First-principles data

[AM05] tetragonal TaAu (space group P4/nmm) (remark: doubtful): density of states N(E) averaged over approximately E_F ± 0.2 eV = 0.779 states/eV per atom
[DFT (LDA)] tetragonal BaPt2Cu2 (space group I4/mmm): density of states N(E) averaged over approximately E_F ± 0.2 eV = 0.422 states/eV per atom
[DFT-r2SCAN] Au2ZnGeTe4 (space group I-42m): volume per atom = 30.1 Å³/atom
[PET-OMat-S (machine-learned potential)] cubic TiRuNiAl (space group F-43m) (remark: without LO-TO splitting): highest optical phonon frequency at Γ = 314 cm⁻¹
[DFT-HSE06] tetragonal Hg2SnPbP4 (space group I-4): volume per atom = 26.1 Å³/atom
[PBEsol+D3(BJ)] NaH2N (space group P-421m), -1.5% biaxial strain in the (001) plane, other dimensions held (remark: without LO-TO splitting): highest optical phonon frequency at Γ = 3193 cm⁻¹; vs measured: unstrained NaH2N (Fddd): highest zone-centre phonon 3261 cm⁻¹ (powder, 295 K, Raman spectroscopy)
[BLYP] cubic NiIn2 (space group Fm-3m), (001)-plane biaxial strain: +2%: lowest optical phonon frequency at Γ (imaginary shown as negative) = 104.1 cm⁻¹
[Stillinger-Weber (force field)] monoclinic Cd2HgSe2S (space group Cm): G_VRH = 29.16 GPa, Hill Young's modulus E_H = 74.59 GPa, ω_max(Γ) of the simulation cell = 355.6 cm⁻¹, isotropic Poisson ratio (VRH) = 0.279, longitudinal wave speed c_L in a polycrystal = 3.872 km s⁻¹, v_t (polycrystal) = 2.143 km s⁻¹